First-principles data

Within r²SCAN, Cs4SnTe2S2 (space group Cmm2, No. 35) (remark: doubtful: it includes the strain energy of another functional's geometry) is found to have an alloy formation enthalpy from the P-43m parent compounds Cs4SnS4 and Cs4SnTe4 of 23.89 meV atom⁻¹.
Within PBEsol, BaCu2PAs (space group I4mm, No. 107) is found to have a density of states within about 0.2 eV of the Fermi energy of 0.469 states/eV per atom.
A Bi_Mg center (site 2 of 2) in Mg4ZrSnO8 (space group P2/m, No. 10) (25% Bi) was studied in r²SCAN, where its lattice constant a equals 5.475 angstrom, its unit cell dimension b equals 3.117 angstrom, its unit-cell parameter c equals 10.40 angstrom, its average nearest-neighbor distance at the 6-coordinate dopant site equals 2.688 angstrom and its change in average atomic volume equals 12.12 %.
Within WC, ordered Ta0.5Nb0.5P (space group Pc, No. 7) (remark: doubtful: it includes the strain energy of another functional's geometry) is found to have an alloy formation enthalpy from the I41md parent compounds NbP and TaP of -1.449 meV atom⁻¹.
AgSbTeSe (space group I-4m2, No. 119) was studied in LDA (remark: doubtful: it includes the strain energy of another functional's geometry), where its alloy formation enthalpy from the P4/mmm parent compounds AgSbTe2 and AgSbSe2 equals 20.45 meV atom⁻¹.
Within PBE+D3(BJ), a Sn_Al center (site 2 of 4) in InAl2Sb3 (space group P1, No. 1) (1 in 8) (remark: doubtful: it includes the strain energy of another functional's geometry) is found to have a substitution energy E_sub of 0.7 eV.
Within PBE, the (11-20) surface of InAlN2 (space group P3m1) (9.9 Å film) (remark: doubtful: it includes the strain energy of another functional's geometry) is found to have a surface energy σ of 1.4 J m-2.
The (100) surface of Ga4AlBi5 (space group Imm2) (4.5 Å film) was studied in PET-OMat-S (machine-learned potential), where its surface energy σ equals 0.3 J m-2.
Within PET-OMat-S (machine-learned potential), a Sn_Bi center in CaMg2Bi2 (space group P-3m1, No. 164) (1 in 12) is found to have a substitution energy E_sub of 0.6 eV.
Within PBE+D3(BJ), ordered AlTe0.25Se0.5S0.25 (space group P3m1, No. 156) is found to have a lattice constant a of 3.773 angstrom and a unit-cell parameter c of 16.34 angstrom.
BiScSb2Se2Te4 (space group Pm, No. 6) was studied in PBE, where its alloy formation enthalpy from the P1 parent compounds BiSb3Se2Te4 and BiSc3Se2Te4 equals -15.41 meV atom⁻¹.
An Ag_Li⁰ center in ordered Na0.5Li0.5AgCl2 (space group Pmm2, No. 25) (32-atom cell, from the pure elements) was studied in PET-OMat-S (machine-learned potential), where its formation energy E_f equals 2.6 eV.
The (11-20) surface of TiS (space group P-6m2) (6.5 Å film) was studied in PBE, where its E_vac − E_VBM equals 3.8 eV.
Within r2SCAN+D3(BJ), α-CuV2O6 (space group P-1, No. 2) is found to have a maximum local spin moment of 0.640 Bohr magnetons. Experiment gives CuV2O6 (triclinic, P-1) an ordered moment of 0.72 μB (for Cu, 0 K, powder neutron diffraction with NMR extrapolation).
In substituting for Zn (next to 4 Se) in MgZn3S2Se2 (space group P3m1) (1 in 12) was studied in TPSS (remark: doubtful: the moment doesn't fit the electron count, so bands are partly filled on this k-mesh), where its total magnetization of the cell equals 0.668 Bohr magnetons and its maximum local spin moment equals 0.153 Bohr magnetons.
Within PBE, the (010) surface of HfZrO4 (space group P21/m) (5.4 Å film) is found to have an E_vac − E_VBM of 5.9 eV.